{"formula": "ordered In0.5Ga0.25Al0.25P", "sg": "Pm, monoclinic", "xc": "PBE+D3(BJ)", "calculated smallest direct gap [eV]": 1.041}
{"formula": "C15 Ru2Th", "experiment": "formation enthalpy -86.69 kJ/mol (high-temperature direct synthesis calorimetry)", "xc": "GGA-PBEsol", "E_f [eV atom⁻¹]": -0.28}
{"formula": "tiemannite (mercury selenide)", "experiment": "volume 28.07 Å³/atom (diffraction)", "xc": "GGA-PBEsol", "volume per atom [Å3/atom]": 29.0}
{"formula": "FePtNi6", "sg": "Pmm2", "case": "-0.5% biaxial strain in the (001) plane", "xc": "GGA-PBE", "volume per atom [Å3/atom]": 11.6}
{"formula": "ordered Sn0.1Si0.4Ge0.5", "sg": "I-4, tetragonal", "xc": "rSCAN", "calculated electronic band gap [eV]": 0.78}
{"formula": "zinc tungstate", "sg": "F-43m, cubic", "experiment": "ZnWO4 (P2/c): formation enthalpy -1231 kJ/mol (298 K, Kubaschewski's thermochemical tables)", "xc": "revPBE", "remark": "doubtful: it includes the strain energy of another functional's geometry", "E_f [eV atom⁻¹]": -1.87}
{"formula": "β-gallium(II) sulfide", "case": "(0001) plane strained biaxially by +1.5%", "xc": "PBE+D3(BJ)", "ε_⊥ (normal to the (0001) plane) [%]": -0.774}
{"formula": "ordered YIn0.5Ga0.5O3", "sg": "P-6m2, hexagonal", "case": "at 6 GPa", "xc": "PET-OMAD-S (machine-learned potential)", "volume per atom [Å3/atom]": 12.7}
{"formula": "rhodium dioxide", "case": "sheet, under an in-plane biaxial strain of +1%", "xc": "GGA-PBEsol", "lowest ω_opt(Γ) (< 0 if imaginary) [cm^-1]": 452.0}
{"formula": "Ti3AlN4 (titanium aluminum nitride)", "sg": "Pm-3m, cubic", "xc": "GGA-PBEsol", "remark": "doubtful: it includes the strain energy of another functional's geometry", "E_f [eV atom⁻¹]": -1.92}
{"formula": "RbAlO2", "sg": "Fd-3m", "case": "+3% biaxial strain in the (110) plane", "xc": "GGA-PBE", "mass density [g/cc]": 3.443, "mean NN distance [Å]": 2.168, "d_min(Al–first shell) [Å]": 1.764, "maximum first-shell bond length around aluminum [Å]": 1.801, "ε_⊥ (normal to the (110) plane) [%]": -1.695}
{"formula": "HfZrGe2O8", "sg": "Cm", "xc": "GGA-PBE", "remark": "doubtful", "hole eff. mass (directional harmonic avg.) [m₀]": 4.648}
{"formula": "B4SbP3", "sg": "P-43m", "xc": "GFN1-xTB (tight binding)", "K_0 [GPa]": 149}
{"formula": "ordered Ga0.6Al0.4P0.6Sb0.4", "sg": "R3m, rhombohedral", "xc": "GGA-PBEsol", "remark": "doubtful", "DOS within ~0.2 eV of E_F [states/eV per atom]": 0.030}
{"formula": "ordered MoS0.25Se1.75", "sg": "P3m1, trigonal", "case": "(0001) biaxial strain, ε_∥ = +2%, ε_⊥ = 0", "xc": "r2SCAN+D3(BJ)", "mean NN distance [Å]": 2.522, "d_min(Se–first shell) [Å]": 2.537, "maximum first-shell bond length around selenium [Å]": 2.546}
{"formula": "YScGa4N6 (yttrium scandium gallium nitride)", "sg": "Cm, monoclinic", "case": "(100) plane strained biaxially by -0.8%", "xc": "LDA", "calculated electronic band gap [eV]": 2.77}
{"formula": "ordered GaP0.25As0.75", "sg": "R3m, rhombohedral", "case": "(0001) biaxial strain, ε_∥ = +1%, ε_⊥ = 0", "experiment": "GaP0.25As0.75 (alloy, F-43m): band gap 1.72 eV (film, photoluminescence)", "xc": "PBE0", "calculated smallest direct gap [eV]": 1.688}
{"formula": "CrLaTeO6", "sg": "P-31c, trigonal", "case": "+2.25% uniaxial deformation along [11-20]", "xc": "r²SCAN", "remark": "doubtful: two programs disagree under PBEsol", "calculated electronic band gap [eV]": 2.51}
{"formula": "SiWO5", "sg": "Pm, monoclinic", "case": "(001) plane strained biaxially by +1%", "xc": "MACE-MPA-0 (machine-learned potential)", "total energy per atom referenced to zero strain [meV per atom]": 0.699, "average in-plane stress (σ_xx + σ_yy)/2 (tensile > 0) [GPa]": 0.773}
{"formula": "Mn2PtPd5", "sg": "P4/mmm", "xc": "r²SCAN", "calculated electronic band gap [eV]": 0.00}
{"formula": "Sn2TiS3Se3", "sg": "P3m1, trigonal", "case": "-2.4% uniaxial deformation along [1-100]", "xc": "SevenNet-l3i5+D3(BJ) (machine-learned potential)", "total energy per atom referenced to zero strain [meV per atom]": 3.756, "uniaxial stress σ (positive in tension) [GPa]": -2.211}
{"formula": "In4Fe2O9 (indium iron oxide)", "sg": "Pbam, orthorhombic", "xc": "PBE+U", "maximum local spin moment [Bohr magnetons]": 4.260}
{"formula": "InGaAsSb", "sg": "Pmm2", "xc": "PET-OMAD-S (machine-learned potential)", "volume per atom [Å3/atom]": 28.4}
{"formula": "spinel cobalt orthotitanate", "sg": "Fd-3m, cubic", "xc": "GGA-PBE", "net spin moment [μ_B/atom]": 0.86}
{"formula": "hcp lutetium", "experiment": "volume 29.50 Å³/atom (diffraction)", "xc": "MACE-MPA-0 (machine-learned potential)", "volume per atom [Å3/atom]": 29.1}
{"formula": "Na2CoCrO4 (sodium cobalt chromium oxide)", "sg": "P-3m1, trigonal", "xc": "SevenNet-0 (machine-learned potential)", "Hill shear modulus [GPa]": 37.83, "Hill Young's modulus E_H [GPa]": 98.62, "elastic stiffness constant C11 [GPa]": 151.9, "elastic stiffness constant C12 [GPa]": 66.68, "elastic stiffness constant C13 [GPa]": 36.59, "elastic stiffness constant C33 [GPa]": 169.1}
{"formula": "ordered LuSc0.5In0.5N2", "sg": "I-4m2, tetragonal", "case": "(110) plane strained biaxially by -0.75%", "xc": "RPBE", "total energy per atom referenced to zero strain [meV per atom]": 1.695, "average in-plane stress (σ_xx + σ_yy)/2 (tensile > 0) [GPa]": -2.752}
{"formula": "MnSe", "sg": "Fm-3m", "xc": "r²SCAN", "remark": "not the ground state; without LO-TO splitting", "ω_max(Γ) [cm^-1]": 132}
{"formula": "AlBP2", "sg": "P3m1, trigonal", "case": "(0001) plane strained biaxially by +2%", "xc": "SCAN", "calculated electronic band gap [eV]": 0.96}
{"formula": "MoHf2CN2", "sg": "P3m1, trigonal", "case": "(0001) plane strained biaxially by -0.5%", "xc": "GGA-PBEsol", "a [Å]": 3.156, "c [Å]": 7.692, "mass density [g/cc]": 12.34, "mean NN distance [Å]": 2.179, "d_min(N–first shell) [Å]": 2.150, "maximum first-shell bond length around nitrogen [Å]": 2.307}
{"formula": "ordered Na1.5Li1.5P", "sg": "P3m1, trigonal", "xc": "GGA-PBE", "electron effective mass [m₀]": 0.17}
{"formula": "ordered Sn0.5Ge0.5Sb2Te4", "sg": "Cm, monoclinic", "case": "(001) plane strained biaxially by -2.4%", "xc": "PET-OMat-S+D3(BJ) (machine-learned potential)", "volume per atom [Å3/atom]": 31.1}